DFT results

GW (G0W0 from HSE06) run on rhombohedral CaBi2TiO6 (R3) finished: onset of strong absorption (10 per μm) = 4.283 eV, reflectance at 589 nm = 16.65 %, refractive index at 589 nm = 2.379, extinction coefficient at 589 nm = 0.000, refractive index at 193 nm = 2.472, extinction coefficient at 193 nm = 1.506
r²SCAN+D3(BJ) run on HfTa2S2Se4 (P3m1) finished: lattice constant a = 3.471 Å, lattice constant c = 19.63 Å, density = 7.465 g/cm³, mean distance to the nearest neighbour = 2.579 Å, shortest distance from S to its first shell of neighbours = 2.540 Å, longest distance from S to its first shell of neighbours = 2.541 Å
r2SCAN run on orthorhombic MgCd3S3Se (Pmm2) finished: volume = 20 Å³ per atom
PET-OMat-S (machine-learned potential) run on monoclinic Sc3S4 (C2/m), -0.75% isotropic strain within the (010) plane finished: energy relative to the unstrained cell = 1.042 meV/atom, mean in-plane stress, positive in tension = -1.102 GPa
r2SCAN run on rhombohedral Mg2ZrPbO6 (R3) finished: energy of formation = -2.6 eV per atom
r²SCAN+D3(BJ) run on monoclinic CuInI4 (C2/m) finished: lattice constant a = 13.87 Å, lattice constant b = 4.146 Å, lattice constant c = 7.101 Å, density = 5.666 g/cm³, mean distance to the nearest neighbour = 2.867 Å, β of the conventional cell = 99.99 °
PBEsol run on monoclinic Hf4TeSe3 (C2), -0.8% isotropic strain within the (010) plane finished: calculated band gap = 0.0 eV
r2SCAN run on monoclinic RhCu4Al5 (C2/m) finished: density of states within about 0.2 eV of the Fermi level = 0.261 states/eV per atom
PBEsol run on orthorhombic Si2GeSn (Pmm2), +3% isotropic strain within the (001) plane finished: energy relative to the unstrained cell = 15.00 meV/atom, mean in-plane stress, positive in tension = 3.270 GPa
r2SCAN run on hexagonal La5ZnPb3 (P6_3/mcm), +0.8% isotropic strain within the (0001) plane finished: lattice constant a = 9.901 Å, lattice constant c = 6.930 Å, density = 7.798 g/cm³, mean distance to the nearest neighbour = 3.281 Å, shortest distance from Pb to its first shell of neighbours = 3.323 Å, longest distance from Pb to its first shell of neighbours = 3.634 Å
CHGNet 0.3.0 (machine-learned potential) run on MnTe (P63/mmc) (remark: not the ground state) finished: bulk modulus = 58 GPa [observed: MnTe (F-43m): bulk modulus 37 GPa (film, from Brillouin-scattering elastic constants)]
rev-vdW-DF2 run on cubic TaNb3B4 (Pm-3m), [110] axis strained uniaxially by +1.6% finished: density of states within about 0.2 eV of the Fermi level = 0.222 states/eV per atom
GW (G0W0 from r²SCAN) run on Sc4SSeTe4 (Cm) finished: calculated band gap = 1.6 eV
PET-OMat-S (machine-learned potential) run on rhombohedral LiSc4Ir2 (R-3m) finished: elastic constant C44 = 33.11 GPa, Poisson's ratio (Hill average) = 0.386, longitudinal speed of sound in a polycrystal = 4.239 km/s, transverse speed of sound in a polycrystal = 1.829 km/s, elastic Debye temperature = 229.3 K
HSE06 run on Cu4PtAl5 (P4/mmm) finished: bulk modulus = 127 GPa
PBEsol run on monoclinic CmS2 (P2_1/m) finished: lattice constant a = 3.860 Å, lattice constant b = 3.844 Å, lattice constant c = 7.907 Å, density = 8.808 g/cm³, mean distance to the nearest neighbour = 2.786 Å, β of the conventional cell = 90.17 °